{"compound": "GdOs2Si2", "space_group": "I4/mmm", "method": "LDA", "magnetic moment [μB per atom]": 0.00}
{"compound": "triclinic LiRuCl6 (lithium ruthenium chloride)", "space_group": "P-1, #2", "method": "M08-SO", "magnetic moment [μB per atom]": 0.00}
{"compound": "trigonal SrFe2Sb2 (strontium iron antimonide)", "space_group": "P-3m1, #164", "system": "keeping the SrMn2Sb2 lattice", "method": "PBEsol+SOC", "magnetic moment [μB per atom]": 1.05}
{"compound": "TiNb2Au9", "space_group": "P-3m1", "method": "r²SCAN", "remark": "doubtful: two programs disagree under PBEsol", "magnetic moment [μB per atom]": 0.63}
{"compound": "rhombohedral BaRuPb2O6 (barium ruthenium lead oxide)", "space_group": "R-3, #148", "system": "keeping the CaRuPb2O6 lattice", "method": "GGA-PBEsol", "magnetic moment [μB per atom]": 0.11}
{"compound": "cubic intermetallic VFeCoGa", "space_group": "F-43m, #216", "method": "N12", "magnetic moment [μB per atom]": 0.25}
{"compound": "γ′-trinickel aluminide", "system": "uniaxial strain ε = +1% along [001]", "measured": "unstrained Ni3Al (Pm-3m): saturation moment per atom 0.0563 μB (magnetization measurement)", "method": "WC", "magnetic moment [μB per atom]": 0.10}
{"compound": "triclinic copper niobate", "space_group": "P-1, #2", "method": "PBEsol+SOC", "remark": "not the ground state", "magnetic moment [μB per atom]": 0.11}
{"compound": "tetragonal intermetallic NiAu", "space_group": "P4/nmm, #129", "method": "GGA-PBEsol", "magnetic moment [μB per atom]": 0.25}
{"compound": "monoclinic Ba2Er2O5 (barium erbium oxide)", "space_group": "C2/m, #12", "system": "biaxially strained by +1.5% in the (010) plane", "method": "r²SCAN", "magnetic moment [μB per atom]": 0.67}
{"compound": "hexagonal intermetallic SrRu3Ga2", "space_group": "P6/mmm, #191", "method": "r²SCAN", "magnetic moment [μB per atom]": 0.49}
{"compound": "tetragonal SrMn2As2 (strontium manganese arsenide)", "space_group": "I4/mmm, #139", "system": "0.5 GPa", "method": "GGA-PBEsol", "magnetic moment [μB per atom]": 0.00}
{"compound": "cubic intermetallic Ni3Zn", "space_group": "Pm-3m, #221", "system": "keeping the Ni3Al lattice", "method": "LDA", "magnetic moment [μB per atom]": 0.29}
{"compound": "Co4CuAgAl2", "space_group": "Cmmm", "system": "+1.5% biaxial strain in the (001) plane", "method": "mBEEF", "magnetic moment [μB per atom]": 0.75}
{"compound": "YbMn2Sb2", "space_group": "P-3m1", "method": "r²SCAN", "remark": "not the ground state", "magnetic moment [μB per atom]": 1.91}
{"compound": "monoclinic Mg4CoNiO6 (magnesium cobalt nickel oxide)", "space_group": "C2/m, #12", "method": "LDA", "magnetic moment [μB per atom]": 0.42}
{"compound": "Heusler TiCo2Al", "measured": "saturation moment per atom 0.1875 μB (5 K, SQUID magnetometry)", "method": "SOGGA", "magnetic moment [μB per atom]": 0.24}
{"compound": "rhombohedral intermetallic Zr2MnZn3", "space_group": "R-3m, #166", "method": "OFR2", "magnetic moment [μB per atom]": 0.00}
{"compound": "Ni4Au", "space_group": "R-3m", "system": "at 2 GPa", "method": "HSE06", "remark": "doubtful: the cell isn't fully relaxed", "magnetic moment [μB per atom]": 0.74}
{"compound": "trigonal CaPr2S3 (calcium praseodymium sulfide)", "space_group": "P-3m1, #164", "system": "keeping the CaLu2S3 lattice", "method": "PBEsol+SOC", "magnetic moment [μB per atom]": 0.73}
{"compound": "VZrCrRu", "space_group": "P4mm", "method": "rev-vdW-DF2", "magnetic moment [μB per atom]": 0.13}
{"compound": "MnAlTe", "space_group": "F-43m", "system": "on the lattice of MnRhTe", "method": "HSE06", "magnetic moment [μB per atom]": 1.30}
{"compound": "TiV2S4Se2", "space_group": "P-3m1", "method": "HSE06", "magnetic moment [μB per atom]": 0.22}
{"compound": "tetragonal NiFe2ZnN (nickel iron zinc nitride)", "space_group": "P4/mmm, #123", "method": "r²SCAN", "magnetic moment [μB per atom]": 1.01}
{"compound": "tetragonal intermetallic TaCo2Ni", "space_group": "P4/mmm, #123", "method": "r²SCAN", "magnetic moment [μB per atom]": 0.22}
{"compound": "Ca2FeO3", "space_group": "P-3m1", "method": "ωB97X", "magnetic moment [μB per atom]": 0.67}
{"compound": "rhombohedral nickel oxide", "space_group": "R-3m, #166", "system": "uniaxial strain ε = -1% along [1-100]", "method": "GGA-PBEsol", "magnetic moment [μB per atom]": 0.00}
{"compound": "monoclinic CoC2N2S2", "space_group": "C2/m, #12", "system": "0.5 GPa", "method": "LDA", "magnetic moment [μB per atom]": 0.13}
{"compound": "monoclinic intermetallic Ir2CoNi", "space_group": "C2/m, #12", "system": "uniaxial strain ε = +0.75% along [100]", "method": "BLYP", "magnetic moment [μB per atom]": 0.63}
{"compound": "cubic Zr3MnO (zirconium manganese oxide)", "space_group": "Pm-3m, #221", "system": "uniaxial strain ε = -1% along [110]", "method": "r²SCAN", "magnetic moment [μB per atom]": 0.56}
{"compound": "tetragonal Zn3CoN (zinc cobalt nitride)", "space_group": "P4/mmm, #123", "method": "PBEsol+SOC", "magnetic moment [μB per atom]": 0.12}
{"compound": "tetragonal intermetallic SmAg2In", "space_group": "I4/mmm, #139", "method": "LDA (VWN)", "magnetic moment [μB per atom]": 0.00}